Simulation summary

Crystal & Space group & System & Functional & Calculated band gap [eV] & lab value \\
\hline
LiReO4 & Cmcm & - & hybrid DFT (HSE06) & 5.47 & - \\
trigonal La$_3$LuZn$_3$Ta$_2$O$_{14}$ & #150 & - & hybrid DFT (HSE06) & 5.05 & - \\
cubic Ru$_2$WSi & #225 & non-spin-polarized & DFT (r2SCAN) & 0.00 & - \\
triclinic osmium tetraphosphide & #2 & non-spin-polarized & DFT (r2SCAN) & 0.66 & OsP4 (r, CdP4 type, P21/c): band gap = 0.4 eV (powder, 300 to 500 K, thermal gap, twice the resistivity activation energy, resistivity vs temperature) \\
monoclinic LuYF$_6$ & #11 & - & hybrid DFT (HSE06) & 10.16 & - \\
orthorhombic Ba$_2$TeO$_3$ & #44 & - & hybrid DFT (HSE06) & 1.11 & - \\
rhombohedral strontium ferrate(IV) & #166 & - & r²SCAN+U & 0.67 & SrFeO3 (Pm-3m): band gap = 0.0 eV (film, ellipsometry) \\
orthorhombic CsPbBr$_2$Cl & #62 & - & hybrid DFT (HSE06) & 2.77 & CsPbBr2Cl (alloy, Pnma): band gap = 2.59 eV \\
Ca2MgCdS4 & R-3m & - & r²SCAN+rVV10 & 3.32 & - \\
hexagonal Ca$_5$Pb$_9$MnSi$_9$O$_{33}$ & #174 & - & DFT (r2SCAN) & 2.03 & - \\
orthorhombic Ag$_2$BaSnTe$_4$ & #23 & - & hybrid DFT (HSE06) & 0.23 & - \\
ZnPtO3 & R-3 & - & hybrid DFT (HSE06) & 3.31 & - \\
wurtzite beryllia & #186 & - & evGW0 & 11.22 & band gap = 10.6 eV (wurtzite) \\
rhombohedral Ba$_2$Pa$_2$O$_7$ & #166 & - & hybrid DFT (HSE06) & 3.64 & - \\
hexagonal CaMn$_6$P$_4$ & #187 & - & DFT-PBE & 0.00 & - \\
Ti5Se4S2Cl8 & P3 & - & hybrid DFT (HSE06) & 0.42 & - \\
dolomite-type MgCd(CO3)2 & R-3 & - & r²SCANh & 5.43 & - \\
tetragonal Mg$_3$Sc$_2$Si$_3$O$_{12}$ & #122 & - & DD-r²SCANH & 8.57 & - \\
tetragonal lutetium oxybromide & #129 & - & hybrid DFT (HSE06) & 5.56 & - \\
orthorhombic Ca$_4$AgPSe$_2$ & #65 & - & hybrid DFT (HSE06) & 1.41 & - \\
monoclinic sodium manganese dioxide & - & - & r²SCANh & 3.10 & - \\
Sc2CBrCl & P3m1 & - & hybrid DFT (HSE06) & 1.54 & - \\
tetragonal RbNaPbSe$_2$ & #119 & - & hybrid DFT (HSE06) & 0.88 & - \\
trigonal Mg$_3$O(CN$_2$)$_2$ & #164 & - & hybrid DFT (HSE06) & 4.99 & - \\
orthorhombic RaBa$_2$AsAt$_3$ & #47 & - & hybrid DFT (HSE06) & 1.70 & - \\
tetragonal MgFe$_5$As$_3$ & #129 & - & DFT (r2SCAN) & 0.00 & - \\
orthorhombic dilithium disulfide & #58 & - & hybrid DFT (HSE06) & 2.75 & - \\
hexagonal diamond (carbon) & - & - & r²SCANh & 4.24 & C (phase not stated): band gap = 5.5 eV (293 K, insulating carbon) \\
orthorhombic Cs$_2$PdSb$_2$ & #63 & - & hybrid DFT (HSE06) & 1.31 & - \\
rhombohedral Bi$_8$S$_3$ & #166 & - & hybrid DFT (HSE06) & 0.00 & - \\
monoclinic Ba$_2$SrTeO$_6$ & #12 & - & hybrid DFT (HSE06) & 5.27 & - \\
monoclinic Cd$_2$As$_2$Te$_5$ & #5 & - & hybrid DFT (HSE06) & 1.51 & - \\